Calculated properties

At the PET-MAD-S 1.6+D3(BJ) (machine-learned potential) level, tetradymite-type Sb2SeTe2 in R-3m (ε_[11-20] = +1.5%, uniaxial) (remark: without LO-TO splitting) shows a highest phonon wavenumber at q = 0 (without LO–TO splitting) of 182 cm⁻¹. In the lab, unstrained Sb2SeTe2 (rhombohedral tetradymite-type, R-3m) shows a highest zone-centre phonon of 168 cm⁻¹ (300 K, polarised micro-Raman).
According to MACE-MPA-0 (machine-learned potential), ordered InP0.25As0.375Sb0.375 in P3m1 has a wavenumber of the lowest-lying optical phonon at the Brillouin zone centre (negative if imaginary) of 19.31 cm⁻¹.
According to r2SCAN meta-GGA, InLaSb in I41md has a D(E) averaged from about 0.2 eV below to about 0.2 eV above E_F of 0.381 states/eV per atom.
At the MACE-MPA-0 (machine-learned potential) level, Ga3O6Sc in R3 shows a formation energy from the elements of -2.31 eV per atom.